{"compound": "BiSeI", "space_group": "P2_1/m, #11", "system": "+1% biaxial strain in the (100) plane, other dimensions held", "method": "LAK", "mean electron mass [electron masses]": 0.28}
{"compound": "Cu2CdGeTe4", "space_group": "I-4", "system": "-3% biaxial strain in the (001) plane", "method": "DFT (r2SCAN)", "strain normal to the (001) plane [%]": 3.521}
{"compound": "Al5GaSb5As", "space_group": "P1, #1", "method": "DFT (r2SCAN)", "energy of formation [eV per atom]": -0.31}
{"compound": "ZrTiTe4", "space_group": "P2/m", "system": "+1.2% biaxial strain in the (100) plane", "method": "rev-vdW-DF2", "energy relative to the unstrained cell [meV/atom]": 1.938, "mean in-plane stress, positive in tension [GPa]": 1.002}
{"compound": "Ba2RuCdN", "space_group": "P4/mmm, #123", "method": "hybrid DFT (HSE06)", "density of states within about 0.2 eV of the Fermi level [states/eV per atom]": 0.486, "shear modulus (Hill average) [GPa]": 29.64, "Young's modulus (Hill average) [GPa]": 75.86, "elastic constant C11 [GPa]": 92.54, "elastic constant C12 [GPa]": 11.52, "elastic constant C13 [GPa]": 27.07}
{"compound": "Y5Ga3N8", "space_group": "C222, #21", "system": "on the lattice of Sc5Ga3N8", "method": "DFT (PBEsol)", "median energy of the optical transitions [eV]": 4.981}
{"compound": "ordered Zr0.5Ti0.5S2", "space_group": "P2/m, #10", "system": "+3% biaxial strain in the (100) plane, other dimensions held", "method": "HSE06+D3", "theoretical smallest direct gap [eV]": 1.485, "energy relative to the unstrained cell [meV/atom]": 18.02, "mean in-plane stress, positive in tension [GPa]": 4.581}
{"compound": "CH3Cl3Sn", "space_group": "Pnma, #62", "system": "at 6 GPa", "method": "r2SCAN+D3(BJ)", "mean electron mass [electron masses]": 0.71}
{"compound": "LiZn2AlSe4", "space_group": "I-4", "method": "rSCAN", "hole mass (harmonic mean over directions) [m_e]": 0.482}
{"compound": "dolomite CaMgC2O6", "space_group": "R-3, #148", "measured": "static permittivity 6.8 (dolomite, mean value for natural mineral)", "method": "DFT (PBEsol)", "static permittivity": 7.9}
{"compound": "Be3CdS4", "space_group": "P-43m, #215", "method": "MS-PBEl", "volume [Å³ per atom]": 17.2}
{"compound": "Ca2MgAu4Ga3", "space_group": "P-4m2", "method": "r2SCAN+SOC", "volume [Å³ per atom]": 20.5}
{"compound": "Ga4P3Bi", "space_group": "I-42m, #121", "method": "DFT (r2SCAN)", "volume [Å³ per atom]": 22.6}
{"compound": "Ti2CuAl", "space_group": "Pmmm, #47", "system": "at 8 GPa", "method": "DFT (PBEsol)", "volume [Å³ per atom]": 13.9}
{"compound": "SnSSe", "space_group": "Ima2, #46", "system": "Ima2 order with 71% unlike pairs", "measured": "SnSSe (alloy, P-3m1): band gap 1.59 eV (nanostructure, diffuse reflectance)", "method": "r2SCANh", "theoretical band gap [eV]": 2.66}
{"compound": "CoPd5Si3", "space_group": "I-4m2, #119", "method": "DFT (r2SCAN)", "density of states within about 0.2 eV of the Fermi level [states/eV per atom]": 0.337, "shear modulus (Hill average) [GPa]": 56.45, "Young's modulus (Hill average) [GPa]": 153.4, "elastic constant C11 [GPa]": 260.5, "elastic constant C12 [GPa]": 156.2, "elastic constant C13 [GPa]": 124.7}
{"compound": "Ni2CuSn", "space_group": "Amm2, #38", "system": "on the lattice of Ni2AgSn", "method": "DFT (PBEsol)", "density of states within about 0.2 eV of the Fermi level [states/eV per atom]": 0.711}
{"compound": "Ru2NiAl4", "space_group": "R-3m", "method": "DFT (PBEsol)", "volume [Å³ per atom]": 14.1}
{"compound": "Mn3Si", "space_group": "P63/mmc", "system": "spins up-up-down", "method": "DFT (LDA)", "net moment [μB per atom]": 0.28}
{"compound": "Y2NiPdGe", "space_group": "Imm2, #44", "method": "DFT (r2SCAN)", "density [g/cm³]": 7.138, "mean distance to the nearest neighbour [Å]": 2.646, "lattice constant a [Å]": 4.249, "lattice constant b [Å]": 8.359, "lattice constant c [Å]": 5.444, "mean distance from the Ge site to its 4 nearest neighbours [Å]": 2.565}
{"compound": "Ba3TiO5", "space_group": "P-43m, #215", "method": "GW (G₀W₀@HSE06)", "theoretical smallest direct gap [eV]": 4.019}
{"compound": "C22F14", "space_group": "C2/m, #12", "method": "PBEsol+D3(BJ)", "remark": "doubtful", "hole mass (harmonic mean over directions) [m_e]": 1.215}
{"compound": "LiNb13O33", "space_group": "C2/m, #12", "method": "DFT (PBEsol)", "hole mass (harmonic mean over directions) [m_e]": 7.983}
{"compound": "La4NiO8", "space_group": "Cmmm, #65", "system": "+4.5% shear strain between [010] and [001]", "method": "DFT (r2SCAN)", "theoretical smallest direct gap [eV]": 1.140}
{"compound": "MoAu5", "space_group": "Cmmm, #65", "method": "hybrid DFT (HSE06)", "remark": "not the ground state", "volume [Å³ per atom]": 17.7}
{"compound": "Cd4SeTeS2", "space_group": "Amm2, #38", "system": "-0.8% biaxial strain in the (100) plane", "method": "HSE06@PBE", "theoretical band gap [eV]": 1.14}
{"compound": "Mg3La4Ge", "space_group": "P4/mmm, #123", "system": "+1.5% biaxial strain in the (110) plane", "method": "DFT (LDA)", "density of states within about 0.2 eV of the Fermi level [states/eV per atom]": 1.038}
{"compound": "ZrPt2In", "space_group": "P4_2/mmc, #131", "method": "PET-OMAD-S (machine-learned potential)", "bulk modulus [GPa]": 141}
{"compound": "Be2Sn2P3Bi", "space_group": "C2, #5", "method": "DFT (PBEsol)", "lowest optical phonon at the zone centre (negative if imaginary) [cm⁻¹]": 70.28}
{"compound": "HfTiSe2Te2", "space_group": "P3m1", "method": "HSE06+D3(BJ)", "remark": "doubtful: it includes the strain energy of another functional's geometry", "energy of formation [eV per atom]": -1.12}
{"compound": "Ba3MnBi2O9", "space_group": "P-3m1, #164", "method": "DFT (PBEsol)", "transverse speed of sound in a polycrystal [km/s]": 3.062, "elastic Debye temperature [K]": 415.3}
{"compound": "Ag2MnSiSSe3", "space_group": "Cm, #8", "method": "DFT (LDA)", "remark": "doubtful", "hole mass (harmonic mean over directions) [m_e]": 0.792}